RPA@r2SCAN run on MgMoIr2 in P4/mmm finished: formation energy from the elements = -0.3 eV/atom
r²SCAN run on Cr3Rh13 in Amm2, at 16 gigapascals finished: DOS within ~0.4 eV of E_F = 1.019 states/eV per atom, electron spin polarization in an energy window around E_F = 13.00 %
GGA-PBEsol run on AlBN2 in P-4m2, (110) in-plane biaxial strain of +3% finished: volume = 8 Å³ per atom
vdW-DF2 run on Ba2LaRuO6 in R-3 finished: max. atomic spin moment m_s = 1.907 μB; vs measured: Ba2LaRuO6 (P-1): ordered moment 1.96 μB (powder, for Ru, neutron diffraction)